DFT results

We ran r²SCAN+rVV10 on CaSrRbCl$_{5}$ (P2$_{1}$/c, no. 14) and found that its calculated minimum vertical gap between the valence and conduction bands is 6.03 eV.

When TcO$_{3}$·H$_{2}$O (Cm, no. 8) is calculated with DFT (r2SCAN), the volume is 10.7 Å³ per atom.

When BaMg4SiAs2 (R-3m) is calculated with r²SCAN+rVV10, the net magnetic moment μ is 0.00 μ_B/atom.

When CaNa$_{2}$GeO$_{4}$ (I$\bar{4}$2m, no. 121) is calculated with hybrid DFT (HSE06), the calculated E$_{g}$ is 4.80 eV.

When Zr$_{2}$NiS$_{4}$ (P$\bar{3}$m1, no. 164) is calculated with r²SCAN+rVV10, the volumetric mass density is 4.60 g/cm³, the E$_{hull}$ (compound itself excluded from the hull) is 8 meV per atom, the E$_{coh}$ is 5.74 eV per atom and the D(E$_{F}$) is 0.02 per eV per atom.

When YBiSe3 (R3m) is calculated with DFT (PBE), the E$_{f}$ is -1.12 eV per atom.

When HfCl$_{2}$ (R3m, no. 160) is calculated with r²SCAN+rVV10, the net magnetic moment μ is 0.00 μ_B/atom.

We ran hybrid DFT (HSE06) on RbGeBr$_{3}$ (P2$_{1}$3, no. 198) and found that its calculated E$_{g}$ is 3.64 eV. Experimentally, RbGeBr3 (perovskite) has a band gap of 2.74 eV.

We ran PBEsol, harmonic on Sc5Sn3 (P63/mcm) and found that its lowest Γ-point optical phonon frequency (PBEsol, negative if imaginary) is 56 1/cm, its ω$_{max}$(Γ) (PBEsol, no NAC) is 284 1/cm, its PBEsol-calculated frequency of the lowest-lying cell-doubling phonon (negative for an unstable mode) is 57 1/cm, its GGA-PBEsol frequency of the leading phonon instability (negative, 0 if absent) is 0 1/cm, its maximum phonon frequency (PBEsol) is 284 1/cm and its average phonon frequency (PBEsol) is 160 1/cm.

We ran r²SCAN+U on FeLiO$_{2}$ (P4$_{3}$2$_{1}$2, no. 96) and found that its net magnetic moment μ is 0.00 μ_B/atom.

We ran r²SCAN+rVV10 on Cs2TlBiSb2 (R3m) and found that its net magnetic moment μ is 0.00 μ_B/atom.

We ran DFT (PBE) on AgMgSc (P$\bar{6}$2m, no. 189) and found that its E$_{f}$ is -0.20 eV per atom.

When CeAsS (P4/nmm, no. 129) is calculated with DFT (PBEsol), the volumetric mass density is 6.58 g/cm³ and the D(E$_{F}$) is 1.80 per eV per atom.

We ran an independent-particle absorption spectrum (r²SCAN, shifted to HSE06's gap) on K2Tl4(CO3)3 (Cm) (gap: HSE06, wavelength: 589, thickness: 500) and found that its V-number is 20.1.

When HfGa$_{2}$F$_{6}$ (R$\bar{3}$, no. 148) is calculated with r²SCAN+rVV10, the volume is 16.5 Å³ per atom.

When LiNbO3-type GaFeO$_{3}$ (R3c, no. 161) is calculated with DFT (r2SCAN), the calculated minimum vertical gap between the valence and conduction bands is 1.82 eV. When GaFeO3 (rhombohedral, R3c) is measured, the band gap is 2.26 eV (film, nanostructure, UV-vis absorption).